Computed values

Al3As3InP [#25], at p = 4 GPa | evGW@r2SCAN | theoretical direct band gap: 2.166 eV
Mo4NbTi [#216] | HSE06 | bulk modulus B: 233 GPa
BaSrPtGa [R3m], at 2 GPa | LDA | average volume per atom: 30.3 Å3/atom
Sn3Se4Te2 [P-3m1] | rVV10 | ΔH_f: -0.21 eV atom⁻¹
Nb5Ru2Ta [#139] | r2SCAN+SOC | density of states within about 0.4 eV of the Fermi energy: 0.624 states/eV per atom | energy relative to the composition-weighted average of Ta3Ru and Nb3Ru in their P4/mmm forms: 7.921 meV/atom
Cd3Hg2S4Te [#44], biaxially strained by +3% in the (100) plane | LDA (remark: without LO-TO splitting) | highest Γ-point phonon frequency: 269 1/cm
ErMg3 [#225] | r2SCAN | ΔH_f: -0.10 eV atom⁻¹
AlAs3Ga3Sb [#38] | mBJ | conduction-band effective mass: 0.08 m₀
CoPd5 [#123] | r2SCAN (remark: not the ground state) | magnetic moment per atom: 0.00 μB/atom
AgAlCo2 [#156], +2% strain along [1-100], no Poisson relaxation | r2SCAN | theoretical electronic band gap: 0.00 eV
strontium aluminate [#40] | r2SCAN+rVV10 | average volume per atom: 13.6 Å3/atom [measured: SrAl2O4 (P21): volume = 13.71 Å³/atom (diffraction)]
Al5NiPd4 [#123], same cell size and shape as NiCu4Al5 | r2SCAN | ab-plane electron-phonon resistivity at 300 K: 5.526 μΩ·cm | phonon-limited electrical resistivity ρ_c at 300 K: 7.227 μΩ·cm | electron-phonon coupling strength λ: 0.333 | electronic mean free path at T = 300 K: 18.24 nm
CCuLiY2 [#123] | rSCAN | theoretical electronic band gap: 0.00 eV
Al3Ge2Sc3Zn [#189] | r2SCAN | ΔH_f: -0.63 eV atom⁻¹
AgRhTi [#15] | PET-OMat-S (machine-learned potential) | average volume per atom: 15.8 Å3/atom
Ba2InO6Ru [#225] | AM05 (remark: not the ground state) | magnetic moment per atom: 0.30 μB/atom
Na4BaSb2 [R-3m] | AM05 | theoretical electronic band gap: 0.76 eV
Ge2SSn2Te3 [#160] | PBEsol | theoretical electronic band gap: 0.28 eV
As4In5Sb [#160], at p = 1.5 GPa | GFN1-xTB (tight binding) | average volume per atom: 28.6 Å3/atom
t-zirconium dioxide | HSE06+BSE | index of refraction at 589 nm (excitons included): 2.340 [measured: ZrO2 (tetragonal, P42/nmc): refractive index = 2.05 (film, visible region, approximate)]
Ga2SSi [#122] | PBEsol | bulk modulus B: 67 GPa
Nb4CN [Cmmm] | PBEsol (remark: without LO-TO splitting) | highest Γ-point phonon frequency: 700 1/cm
Na2LaTlI6 [R3], at 2 GPa | r2SCAN | (V − V_0)/V_0: -10.57 %
AuTa3Zn2 [#123] | HSE06 | ΔH_f: -0.02 eV atom⁻¹
AgHS [Aem2] | rVV10 | lowest ω_opt(Γ) (< 0 if imaginary): 47.56 1/cm
AlGaSb2 [#11] | r2SCAN | avg. NN distance at the Sb site (4 neighbors): 2.721 Å
AgAlAu2 [#194] | PET-OMat-S (machine-learned potential) | elastic modulus C44: 31.92 GPa | ν (Hill average): 0.401 | polycrystalline P-wave velocity: 3.338 km s⁻¹ | polycrystalline transverse sound velocity: 1.355 km s⁻¹ | elastic-constant Debye temperature T_D: 173.1 K
CuPt2Sc [#139] | PBEsol | ΔH_f: -0.85 eV atom⁻¹
NbTaV3 [#8], at p = 12 GPa | SevenNet-0 (machine-learned potential) (remark: without LO-TO splitting) | highest Γ-point phonon frequency: 242 1/cm
AsGa2In3P4 [#44], biaxially strained by -1.5% in the (001) plane | r2SCAN-L | ΔE vs. the undeformed cell: 3.852 meV/atom | mean in-plane stress (negative in compression): -1.584 GPa
Au2AgZn [P4/mmm] | HSE06 | average volume per atom: 16.7 Å3/atom
Ag2MnSnTe4 [#121] | HSE06 | largest atomic spin magnetic moment: 4.648 Bohr magnetons